Calculated properties

At the DFT-PBEsol level, HfO2TiZr2 (space group P1) (at 3 gigapascals) shows an atomic volume of 14.4 A^3/atom.
According to MACE-MPA-0 (machine-learned potential), AgB2Ba2Se6 (space group C2/m) has a softest optical mode frequency at q = 0 (negative if unstable) of 33.39 cm-1.
At the DFT-HSE06 level, Fe2Pd3 (space group Cmcm) (uudd state) shows a DOS within ~0.4 eV of EF of 0.375 states/eV per atom, a maximum spin magnetic moment on a single atom of 3.476 μB and a total energy with respect to the ferromagnetically initialised state of 49.52 meV per Fe atom.
Measurements on SiO2 (amorphous) find an electron mass of 0.5 m_e (film, tunnelling effective mass, thermally grown thin oxide, Fowler-Nordheim tunnelling). At the MVS level, alpha-quartz SiO2 (space group P3221) (+1.5% shear strain between [0001] and [11-20]) (remark: doubtful: the differences between the cells may be largely numerical noise or rounding) shows an effective mass of electrons of 0.51 m0.
At the DFT-r2SCAN level, HfCoGe (space group Pnma) (+2.4% biaxial strain in the (001) plane, other dimensions held) (remark: doubtful: the average over energy may be far from the value at the Fermi level itself, and can even change the other way) shows a DOS within ~0.4 eV of EF of 0.668 states/eV per atom.
According to DFT-PBEsol, Au2CdGeS4 (space group Pmn21) has an atomic volume of 22.1 A^3/atom.
At the AM05 level, AsCsNa2 (space group R-3m) shows an atomic volume of 33.8 A^3/atom.
At the DFT-r2SCAN level, TaU2 (space group P6/mmm) (remark: without LO-TO splitting) shows a maximum zone-center phonon frequency (no LO-TO splitting) of 151 cm-1.
At the DFT-PBEsol level, AlGaPt2Rh (space group Cmmm) (+2.4% biaxial strain parallel to (100)) shows an atomic volume of 14.8 A^3/atom.
As measured, unstrained Au (Fm-3m) has a volume of 16.96 Å³/atom (diffraction). According to PET-OMAD-S (machine-learned potential), Au (space group Fm-3m) (-0.75% biaxial strain in the (111) plane) has an atomic volume of 16.9 A^3/atom.
At the DFT-r2SCAN level, Mn2Zn3Zr (space group P4/mmm) (-2% biaxial strain parallel to (001)) shows a DOS within ~0.4 eV of EF of 0.489 states/eV per atom, a maximum spin magnetic moment on a single atom of 3.882 μB, a strain energy Es of 3.462 meV per atom and a half-trace of the in-plane stress tensor (compression negative) of -1.681 GPa.
At the PET-OMAD-S (machine-learned potential) level, AlAu2GaSe4 (space group I-4) shows an atomic volume of 24.0 A^3/atom.
According to r²SCAN+SOC, Al3FeHf3Pt2 (space group P-62m) has a net spin moment of 0.13 Bohr magnetons per atom.
At the PBE0 level, O8Si3Sn (space group C2) shows a theoretical bandgap of 6.43 eV.
At the DFT-HSE06 level, NbS4Y (space group I4_1/a) shows a mass per unit volume of 3.781 g/cc, an average distance from each atom to its closest neighbor of 2.374 Å, an a of 6.257 Å, a c-axis lattice parameter of 13.91 Å and a mean radius of the first coordination shell around the sulfur site of 2.284 Å.
At the PET-OMat-S (machine-learned potential) level, Nb2Ta6Zr (space group P-3m1) shows a Voigt–Reuss–Hill shear modulus of 28.32 GPa, a Young's modulus (Voigt–Reuss–Hill average) of 80.22 GPa, an elastic stiffness coefficient c11 of 195.3 GPa, an elastic stiffness coefficient c12 of 142.5 GPa, an elastic stiffness coefficient c13 of 141.6 GPa and an elastic stiffness coefficient c33 of 192.7 GPa.
In the lab, NiWO4 (monoclinic wolframite, P2/c) at ambient pressure shows a band gap of 3.0 eV (powder, 300 K, optical absorption). At the DFT-HSE06 level, NiWO4 (space group P2/c) (at 2 GPa) shows a theoretical bandgap of 3.31 eV.
At the DFT-r2SCAN level, Ta2Ag (space group Fmmm) shows a bulk modulus K of 168 GPa.
At the MACE-MPA-0 (machine-learned potential) level, RuSc6Se2 (space group P-62m) shows a softest optical mode frequency at q = 0 (negative if unstable) of 51.43 cm-1.
According to EAM (force field), CoTa8 (space group I4/mmm) (-2% biaxial strain parallel to (001)) has an atomic volume of 17.0 A^3/atom.
According to TASK, Hg2Mg2SSe3 (space group R3m) (uniaxial strain ∥ [1-100]: +0.75%) has a theoretical bandgap of 0.95 eV.
According to DFT-PBEsol, ZrAu8 (space group I4/mmm) has an atomic volume of 17.4 A^3/atom.
At the DFT-PBEsol level, PbZn3Te4 (space group I-42m) shows a mass per unit volume of 5.940 g/cc, an average distance from each atom to its closest neighbor of 2.698 Å, an a of 6.383 Å, a c-axis lattice parameter of 12.54 Å and an average of the 4 shortest interatomic distances from the Pb site of 3.072 Å.
According to DFT-r2SCAN, AgCuMgZn6 (space group Cm) has an atomic volume of 14.6 A^3/atom.
At the DFT-r2SCAN level, GaH6Y (space group Fm-3m) shows an elastic stiffness coefficient c44 of 11.10 GPa, a νH of 0.305, a polycrystalline P-wave velocity of 5.555 km s⁻¹, a transverse sound velocity vt of the polycrystalline aggregate of 2.942 km s⁻¹ and a Debye temperature ΘD from the average sound velocity of 405.0 K.
According to DFT-r2SCAN, CsPSr (space group P4/nmm) (at the lattice parameters of CsCaP) has a bulk modulus K of 31 GPa.
At the SevenNet-0+D3(BJ) (machine-learned potential) level, As4O7S (space group P-1) (at 1.5 gigapascals) shows an atomic volume of 14.7 A^3/atom.
According to EAM (force field), AuAl8 (space group I4/mmm) has an elastic stiffness coefficient c44 of 26.67 GPa, a νH of 0.366, a polycrystalline P-wave velocity of 4.962 km s⁻¹, a transverse sound velocity vt of the polycrystalline aggregate of 2.278 km s⁻¹ and a Debye temperature ΘD from the average sound velocity of 298.7 K.
At the EAM (force field) level, Co3Pd5Pt2 (space group P4/mmm) shows a bulk modulus K of 226 GPa.
According to rVV10, C10H12Br2CuN4O2 (space group P-1) has a net spin moment of 0.03 Bohr magnetons per atom.
At the PET-OMAD-S (machine-learned potential) level, Na2Sb2SeS3 (space group C2/m) shows a formation energy from the elements of -0.66 eV/atom.
According to DFT-r2SCAN, ZrPd2In5 (space group I4/mmm) has a DOS within ~0.2 eV of EF of 0.229 states/eV per atom.